DFT results

## GdCuMnGe2 (No. 119), -3.6% (100) biaxial strain
PBEsol results
cell volume per atom: 16.1 A^3/atom

## RbTlTeSe4 (No. 8)
MACE-MPA-0 (machine-learned potential) results
cell volume per atom: 33.0 A^3/atom

## ordered Ge0.5SiSn0.5PbC2 (No. 1)
PET-OMAD-S (machine-learned potential) results
cell volume per atom: 16.1 A^3/atom

## two-layer pseudowollastonite (CaSiO3) (C2/c), +2.4% uniaxial strain along [001]
PBEsol results
cell volume per atom: 13.2 A^3/atom
experimental value: unstrained CaSiO3 (C2/c): volume = 13.27 Å³/atom (diffraction)

## BeLi2SnS4 (No. 82)
PBEsol results
cell volume per atom: 19.4 A^3/atom

## Cu2CdSnSSe3 (No. 8)
HSE06 results
cell volume per atom: 24.0 A^3/atom

## ordered Sr0.5Ca0.5Mg2SiSn (No. 38)
r²SCAN results
cell volume per atom: 24.7 A^3/atom

## W2NiPt (Pmmm)
MACE-MPA-0 (machine-learned potential) results
cell volume per atom: 14.5 A^3/atom

## PtNi (R-3m), -0.5% biaxial strain in the (11-20) plane
PBEsol results
cell volume per atom: 12.9 A^3/atom

## ScLaPt2Al2 (No. 164), at p = 8 GPa
MACE-MPA-0 (machine-learned potential) results
cell volume per atom: 18.9 A^3/atom

## La2PdZnAs2O2 (P-4m2)
r²SCAN results
cell volume per atom: 18.8 A^3/atom

## YGaH6 (No. 166)
revTPSS results
cell volume per atom: 8.5 A^3/atom

## NbRu3 (No. 194)
r2SCAN+SOC results
cell volume per atom: 14.5 A^3/atom

## Cs4Cd2SnSi (Amm2)
LC-ωPBE+SOC results
cell volume per atom: 43.0 A^3/atom

## La2OS2 (No. 129)
LDA results
cell volume per atom: 23.0 A^3/atom

## SrClBr (No. 11)
r²SCAN results
cell volume per atom: 32.9 A^3/atom